Simulation summary

- BiCuSrSe3 [P-1]: r2SCAN unit-cell parameter a 4.129 Å, unit-cell parameter b 8.775 Å, c-axis lattice parameter 9.021 Å
- Zn3Cd2STe4 [R3m]: HSE06 unit-cell parameter a 4.361 Å, c-axis lattice parameter 53.84 Å, ρ 5.412 g/cm^3, average distance from each atom to its closest neighbor 2.609 Å, closest atom–atom distance 2.342 Å
- CrAlF6 [R-3]: r2SCAN unit-cell parameter a 4.909 Å, c-axis lattice parameter 12.88 Å
- GaNbF6 [R-3], Zr substituting for Nb, 1 of 4 replaced: PBEsol unit-cell parameter a 5.953 Å, c-axis lattice parameter 15.11 Å, mean distance between the dopant and its 6 nearest neighbours 2.016 Å, change in average atomic volume -13.21 %
- CoTi [Pm-3m], Al substituting for Co, 1 of 16 replaced: PBEsol unit-cell parameter a 2.954 Å, mean distance between the dopant and its 8 nearest neighbours 2.638 Å, change in average atomic volume 1.436 %
- AgLiCl2 [I-42d]: r2SCAN unit-cell parameter a 5.793 Å, c-axis lattice parameter 11.07 Å
- TaAs2 [C2/m], Zr substituting for Ta, 10% Zr doping: r2SCAN unit-cell parameter a 9.401 Å, unit-cell parameter b 3.409 Å, c-axis lattice parameter 7.847 Å, mean distance between the dopant and its 11 nearest neighbours 2.908 Å, change in average atomic volume 0.995 %
- Hf4ZrCu [P4/mmm]: r2SCAN unit-cell parameter a 3.146 Å, c-axis lattice parameter 12.46 Å, ρ 11.70 g/cm^3, average distance from each atom to its closest neighbor 2.963 Å, closest atom–atom distance 2.821 Å
- Ni5Sc [P6/mmm]: PBEsol unit-cell parameter a 4.677 Å, c-axis lattice parameter 3.906 Å; vs expt.: a = 4.69, c = 3.887 Å (diffraction)
- Al6P4AsSb [Pm]: r2SCAN unit-cell parameter a 6.892 Å, unit-cell parameter b 3.976 Å, c-axis lattice parameter 9.739 Å
- Ga2In3P5 [C2], As substituting for P (site 1 of 3), 1 of 15 replaced: r2SCAN unit-cell parameter a 12.78 Å, unit-cell parameter b 5.742 Å, c-axis lattice parameter 9.044 Å, mean distance between the dopant and its 4 nearest neighbours 2.532 Å, change in average atomic volume 0.815 %
- Ni5Sc4Sr [P4/mmm]: r2SCAN unit-cell parameter a 3.223 Å, c-axis lattice parameter 16.27 Å, ρ 5.511 g/cm^3, average distance from each atom to its closest neighbor 2.724 Å, closest atom–atom distance 2.609 Å